Simulation summary

LiCuFeO2 [Pnma, No. 62] by PBE+U -> highest spin moment of any atom 3.680 μ_B
Ba2FeNbO6 [P4/mmm], at 7.5 GPa by HSE03 -> highest spin moment of any atom 4.198 μ_B
GdYPt2Bi2 [R3m] by LAK -> highest spin moment of any atom 6.777 μ_B
CrMn2Fe3Ge2 [R3m] by PBE -> highest spin moment of any atom 2.650 μ_B
rutile nickel fluoride [P4_2/mnm, No. 136] by LAK -> highest spin moment of any atom 1.758 μ_B; vs expt.: ordered moment 2 μB (rutile, for Ni)
Fe2Mn3O8 [Cmce, No. 64] by r2SCAN -> highest spin moment of any atom 3.900 μ_B
Ag2FeSi2O6 [Fdd2, No. 43] by r2SCAN -> highest spin moment of any atom 3.620 μ_B
NaMn3Fe4O12 [Im-3, No. 204] by PBE+U -> highest spin moment of any atom 4.160 μ_B
VFeP2S6 [C2, No. 5], at 2 GPa by HSE06 -> highest spin moment of any atom 3.430 μ_B
MnAs2F12 [I-42d, No. 122] by r2SCAN -> highest spin moment of any atom 4.660 μ_B
MnTi2ZrO6 [R3, No. 146] by r2SCAN -> highest spin moment of any atom 4.442 μ_B
Li7Cr5O12 [C2/m, No. 12] by PBE+U -> highest spin moment of any atom 2.950 μ_B
Sr2RuSnO6 [I4/m], at 2.5 GPa by r2SCAN+rVV10 -> highest spin moment of any atom 1.509 μ_B
alpha-lithium iron phosphate by HSE03 (remark: not the ground state) -> highest spin moment of any atom 3.709 μ_B; vs expt.: ordered moment 4.09 μB (olivine, orthorhombic, for Fe, quoted from earlier work)
Rb2MnTe2 [Ibam] by PBEsol -> highest spin moment of any atom 4.534 μ_B
CuVOF4 [P21/c] by PBE+U -> highest spin moment of any atom 0.950 μ_B
manganese(II) iodide [C2/m, No. 12] by rev-vdW-DF2 -> highest spin moment of any atom 4.295 μ_B; vs expt.: MnI2 (CdI2 type, P-3m1): ordered moment 4.6 μB (for Mn, helimagnetic phase)
CrNiSe2 [P-3m1, No. 164], -0.8% uniaxial strain along [1-100] by HSEsol -> highest spin moment of any atom 3.181 μ_B
VNiAs [Pnma, No. 62] by PBE -> highest spin moment of any atom 0.000 μ_B
pyrolusite (manganese dioxide), -1.5% biaxial strain in the (001) plane, other dimensions held by r2SCAN -> highest spin moment of any atom 2.344 μ_B; vs expt.: unstrained MnO2 (P42/mnm): ordered moment 2.34 μB (for Mn)
rocksalt gadolinium bismuthide, +1.6% biaxial strain in the (111) plane, other dimensions held by r2SCAN+D4 -> highest spin moment of any atom 6.795 μ_B, energy difference ΔE with respect to the unstrained lattice 5.781 meV per atom, ⟨σ∥⟩ (tension positive) 1.922 GPa
MnSnCl6 [R3, No. 146], +1% biaxial strain in the (0001) plane by LDA -> highest spin moment of any atom 4.713 μ_B
CrNbS2O10 [P4, No. 75], +3% uniaxial strain along [100], other dimensions held by PBEsol -> highest spin moment of any atom 2.507 μ_B, energy difference ΔE with respect to the unstrained lattice 6.637 meV per atom, uniaxial stress σ (positive in tension) 6.679 GPa
MnNiSb6 [C2/m, No. 12] by PBE -> highest spin moment of any atom 2.100 μ_B
Au2VO3 [C2/c, No. 15] by r2SCAN -> highest spin moment of any atom 0.410 μ_B
Ba2CuS3 [P-6, No. 174], at 3 GPa by PBE -> highest spin moment of any atom 0.317 μ_B
Ba2HfCrO6 [P4/mmm] by HSEsol -> highest spin moment of any atom 2.083 μ_B
Ca2NiNbO6 [P2_1/m, No. 11] by PBE+U -> highest spin moment of any atom 1.530 μ_B
CaCu3Mn4O12 [Im-3, No. 204] by r2SCAN -> highest spin moment of any atom 3.330 μ_B
La2NiHfO6 [P4/mmm, No. 123] by PBE (remark: doubtful) -> highest spin moment of any atom 0.553 μ_B
chromium nitride [I4/mmm, No. 139] by HSE06 -> highest spin moment of any atom 2.695 μ_B; vs expt.: CrN (phase not stated): ordered moment 2.36 μB (for Cr, 4.2 K, low-temperature distorted phase, neutron diffraction)
nickel phosphorus trisulfide [C2/m, No. 12], +2.25% shear strain between [100] and [010] by LDA -> highest spin moment of any atom 0.953 μ_B; vs expt.: unstrained NiPS3 (monoclinic layered honeycomb, C2/m): ordered moment 1.05 μB (for Ni, quoted from earlier experiment)